1. FeSb (No. 194), ↑↓↑↓ spin stacking of (10-10) planes: SCAN DOS within ~0.4 eV of E_F 0.649 states/eV per atom, maximum atom-resolved spin moment 2.300 Bohr magnetons
2. NaAu2 (No. 227): PBEsol (remark: doubtful) volume per atom 19.8 A^3/atom [observed: volume 20.16 Å³/atom (diffraction)]
3. stibiocolumbite (SbNbO4), -1% equibiaxial strain in (001): PBEsol static dielectric constant κ 62.8
4. Ti3S2Se4 (No. 156): LDA calculated energy band gap 0.00 eV
5. SrSnZr2O6 (P4/mmm): PBE bulk modulus K 155 GPa
6. TaMoS4, sheet, -0.8% biaxial strain in its plane: WC DOS within ~0.2 eV of E_F 0.452 states/eV per atom
7. InAlO3 (R3m): rSCAN calculated energy band gap 1.39 eV
8. NbSi3C2Ge2 (No. 156): PBE DOS within ~0.4 eV of E_F 0.385 states/eV per atom
9. CaSc2ZrO6 (No. 155): PBEsol volume per atom 12.2 A^3/atom
10. RuCo2 (No. 164): PBEsol (remark: not the ground state) DOS within ~0.2 eV of E_F 1.435 states/eV per atom, average v_F 3.292 10⁵ m/s, spin polarization near the Fermi level -23.32 %, maximum atom-resolved spin moment 1.337 Bohr magnetons
11. InAlPAs (No. 9): PBEsol volume per atom 24.0 A^3/atom
12. bcc Sr: TPSS volume per atom 53.7 A^3/atom [observed: Sr (Fm-3m): volume 56.32 Å³/atom (diffraction)]
13. MgHgSeTe (No. 25): PBEsol+D3 isotropic shear modulus μ (Hill approximation) 11.19 GPa, polycrystalline Young's modulus (Hill) 31.11 GPa, ν_H 0.390, speed of sound (longitudinal, polycrystalline) 3.241 km s⁻¹, polycrystalline transverse sound velocity 1.376 km s⁻¹
14. Fe2CoPdNi4 (No. 12): PBE unit-cell parameter a 7.142 Å, lattice parameter b 7.193 Å, c lattice constant 5.110 Å, crystallographic density D_x 9.038 g/cc, avg. NN distance r_NN 2.534 Å, conventional unit cell angle β 134.2 deg
15. stannite-type Cu2ZnGeTe4, uniaxial strain ∥ [001]: +3%, transverse dimensions constant: PBEsol strain energy per atom 5.489 meV/atom, uniaxial normal stress (compression negative) 2.175 GPa
16. Li2S (P63/mmc): PBE crystallographic density D_x 1.796 g/cc, avg. NN distance r_NN 2.476 Å, unit-cell parameter a 4.030 Å, c lattice constant 6.040 Å, average distance from the Li site to the atoms in its nearest-neighbour shell 2.505 Å [observed: Li2S (cubic, Fm-3m): density 1.64 g/cm³ (298 K)]
17. GeO2 (Pa-3): CHGNet 0.3.0+D3(BJ) (machine-learned potential) lowest zone-center optical phonon frequency (negative if imaginary) 170.8 1/cm
18. SrHg (No. 221): PBE+D3 C44 19.12 GPa, ν_H 0.260, speed of sound (longitudinal, polycrystalline) 2.620 km s⁻¹, polycrystalline transverse sound velocity 1.492 km s⁻¹, Debye temperature derived from elastic moduli 156.8 K
19. AlSb (Cmcm): PBEsol+D3(BJ) (remark: doubtful: it relaxed to a cell whose proportions differ from the given one's by over 8%) DOS within ~0.2 eV of E_F 0.308 states/eV per atom, average v_F 8.957 10⁵ m/s, energy difference ΔE with respect to the zincblende phase 38.38 meV/atom
20. ReSTe (No. 216), -0.75% equibiaxial strain in (001): PBE crystallographic density D_x 8.785 g/cc, avg. NN distance r_NN 2.504 Å, distance from tellurium to the closest atom in its first coordination shell 2.819 Å, maximum distance from Te to its first-shell neighbors 2.831 Å, (001) out-of-plane strain 0.585 %
21. ErTaO2S2 (R-3m): SevenNet-0 (machine-learned potential) ΔH_f -1.93 eV/atom
22. Ta5NbC6 (No. 47), +0.75% equibiaxial strain in (001): PBEsol maximum distance from Ta to its first-shell neighbors 2.238 Å, (001) out-of-plane strain -0.447 %
23. TaNb3As2P2 (No. 8), +1% equibiaxial strain in (001): PBEsol (remark: doubtful) DOS within ~0.2 eV of E_F 0.166 states/eV per atom
24. SnCu (No. 123): WC DOS within ~0.2 eV of E_F 0.397 states/eV per atom, average v_F 11.94 10⁵ m/s